First-principles data

ScSi2TaO8 (I-4m2), (110) plane strained biaxially by -0.75% by PBEsol -> V/N 10 A^3/atom
MgGeO3 (C2/m) by MACE-MPA-0 (machine-learned potential) (remark: without LO-TO splitting) -> highest optical phonon frequency at Γ 789 1/cm [observed: MgGeO3 (R-3): highest zone-centre phonon = 719 cm⁻¹ (powder, 293 K, Raman spectroscopy)]
GeSi2N4 (R3m), uniaxially strained by +3% along [0001] by PET-OMat-S (machine-learned potential) -> total energy per atom referenced to zero strain 14.97 meV per atom, longitudinal stress in uniaxial tension (+) or compression (−) 17.51 GPa
Mn6AuGaC2 (P4/mmm) by r2SCAN -> total DOS at the Fermi energy 0.432 states/eV per atom, spin polarisation of the electronic states near the Fermi level -22.60 %, largest on-site spin moment 3.014 μ_B
L10 TiGa (P4/mmm), uniaxially strained by -2.4% along [001] by PBEsol -> V/N 15 A^3/atom
ceria (CeO2) (Fm-3m), -1% biaxial strain in the (001) plane by PBE+D3 -> total energy per atom referenced to zero strain 3.458 meV per atom, direction-averaged in-plane stress σ_ip (positive for tension) -3.947 GPa
ordered Hf0.75Zr0.25O2 (Amm2), (001) plane strained biaxially by +0.75% by GLLB-SC (remark: doubtful: the result may have an error that comes from the set-up or the analysis) -> calculated energy band gap 7.3 eV
Sn3PbS2Se2, nanosheet by r2SCAN (remark: doubtful) -> EA 3.2 eV
ordered Mg0.4Zn0.6Se (R3m) by MACE-MPA-0 (machine-learned potential) -> lowest Γ-point phonon frequency excluding acoustic modes (imaginary reported as negative) 31.83 1/cm
Cs3FeO3 (P21/c) by r2SCAN -> magnetization M 0.0 μ_B/atom
Ca2SnGeF8 (P4mm), at 4 GPa by r2SCAN -> calculated E_g^dir 3.955 eV
Al2S3 (R-3), on the lattice of Cr2S3 by HSE03 -> calculated E_g^dir 3.131 eV [observed: unstrained Al2S3 (P61): band gap = 4.1 eV]
AuNiPdSb (P3m1) by LAK (remark: doubtful) -> DOS within ~0.2 eV of E_F 0.550 states/eV per atom, avg. Fermi velocity v_F 4.535 10⁵ m/s
KNaVF6 (F-43m), +2% biaxial strain in the (001) plane by rSCAN -> magnetization M 0.1 μ_B/atom
Na2ZnBr4 (Pnma) by PBEsol -> m_h* (harmonic average over directions) 1.064 m0
SnScSbSe4, nanosheet by r2SCAN -> calculated E_g^dir 0.993 eV
FeCoMn2B4 (Pm) by r2SCAN (remark: doubtful: it includes the strain energy of another functional's geometry) -> E_form -0.3 eV/atom
Pb2TiSnO6 (Pmm2), -0.75% biaxial strain in the (001) plane by PBEsol -> m_e* 0.62 m0
w-BN (P63mc), +1% biaxial strain in the (11-20) plane by PET-OMat-S (machine-learned potential) -> total energy per atom referenced to zero strain 3.564 meV per atom, direction-averaged in-plane stress σ_ip (positive for tension) 9.349 GPa
zinc-blende SiC, ε_biax = +2% in the (001) plane, all other strains zero by PET-MAD-S 1.6+D3(BJ) (machine-learned potential) -> total energy per atom referenced to zero strain 12.15 meV per atom, direction-averaged in-plane stress σ_ip (positive for tension) 9.143 GPa
Tm5NiBi9 (P4/n) by PBE -> E_form -0.4 eV/atom
ordered GeS0.25Se0.75 (Pm) by HSE06 -> calculated energy band gap 1.3 eV [observed: GeS0.25Se0.75 (alloy, Pnma): band gap = 1.27 eV (nanostructure, diffuse reflectance)]
Ni2Ge (P63/mmc) by PBEsol -> V/N 11 A^3/atom
NiAs-type CrTe, FM by r2SCAN (remark: doubtful: it includes the strain energy of another functional's geometry) -> E_form -0.3 eV/atom